hybrid DFT (HSE06) gives Y2TeO6 (space group P321) a calculated smallest direct gap of 5.43 eV, a calculated energy gap including spin-orbit interaction of 5.30 eV, a ρ_calc of 5.44 g cm⁻³ and an energy above the convex hull of competing phases of -122 meV atom⁻¹.

G0W0@r2SCAN predicts that HgBr (space group I4/mmm, No. 139) (start: r²SCAN) has a min. Eg^dir (G0W0, r2SCAN start) of 3.89 eV and a lowest direct bandgap relative to the fundamental bandgap (one-shot GW from r2SCAN) of 0.60 eV.

BEEF-vdW gives RbNa₂Sc(BO₃)₂ (space group P3̄m1, No. 164) an enthalpy of formation of -2.44 eV per atom.

DFT (r2SCAN) predicts that LuSc₂Ru (space group I4̄2m, No. 121) (remark: the magnetic order is undecided) has a largest local moment of 0.11 μ_B, a magnetisation μ0M of 0.05 T, an unsigned degree of spin polarisation at EF of 15 % and a FM stabilisation energy against the most favourable competing order of 3 meV per magnetic atom.

r2SCAN, of the electrons alone, at long wavelengths gives Cs2TeO3 (space group P321) a refractive index (RI) of 1.670 and a birefringence magnitude of 0.036.

As measured, InSe (gamma-rhombohedral, R3m) has a hole mass of 0.17 m_e (along c, quoted measured value from earlier work). r2SCAN+rVV10, averaged at 300 K gives InSe (space group C2/m) an average hole effective mass of 0.78 m0.

DFT-PBEsol predicts that NaCuH₃ (space group Pm3̄m, No. 221) has a ρ_calc of 3.59 g cm⁻³ and a density of states at the Fermi level of 0.11 per eV per atom.

isotropic Eliashberg theory in PBEsol predicts that LiBa₂Cd (space group Fm3̄m, No. 225) has a Tc (isotropic Migdal–Eliashberg) of 0.6 K.

r2SCAN+rVV10, from the optical spectrum gives CaIn2Te (space group I4/mmm) an ωp,intra of 5.96 eV.

a learned potential, quasi-harmonic to first order, on a structure that the potential relaxed and DFT didn't predicts that Na₃TmHg₂Pb₂ (space group R3m, No. 160) has an αL (directional avg., 300 K, ML potential) of 29.9 ppm/K, a Grüneisen γ (300 K, ML potential) of 1.80, a MLIP-predicted isochoric thermal pressure coefficient at 300 K of 2.91 MPa/K, an a-axis CTE at 300 K (MLIP) of 34.2 ppm/K, a MLIP-predicted axial thermal expansion coefficient αb at 300 K of 34.2 ppm/K and a thermal expansion coefficient along the c axis at 300 K from a machine-learned potential of 21.4 ppm/K.

hybrid DFT (HSE06) predicts that ScIn(PO₄)₂ (space group I4̄m2, No. 119) has a calculated bandgap of 5.95 eV.

In experiments on BaCa(CO3)2 (barytocalcite, P21/m), the density is 3.72 g/cm³ (X-ray density, X-ray cell). DFT (r2SCAN) gives BaCa(CO3)2 (space group R32) a ρ_calc of 3.49 g cm⁻³, an energy above the convex hull of competing phases of 22 meV atom⁻¹ and a cohesive energy Ec of 6.06 eV per atom.

DFT (r2SCAN) gives Ac₄MgAlSi₆ (space group P6₃/mmc, No. 194) an enthalpy of formation of -0.58 eV per atom.

hybrid DFT (HSE06) gives ordered BaHf₀.₈₇₅Ti₀.₁₂₅O₃ (space group Amm2, No. 38) a calculated bandgap of 4.54 eV.

r2SCAN+rVV10 with independent particles and G0W0's gap predicts that Li3LaSb2 (space group P-3m1) has an electronic contribution to the relative permittivity at the independent-particle level of 12.53, a spread in the absorption edge across light polarizations of 0.02 eV, a theoretical maximum solar cell efficiency for a film 500 nm thick of 4.6 % and a linear absorption coefficient at a wavelength of 1064 nm of 0.00 per μm.

DFT (r2SCAN) predicts that HfNiGa (space group P6̄2m, No. 189) has a ρ_calc of 11.20 g cm⁻³, an energy above the convex hull of competing phases of -64 meV atom⁻¹, a cohesive energy Ec of 5.29 eV per atom and a density of states at the Fermi level of 0.25 per eV per atom.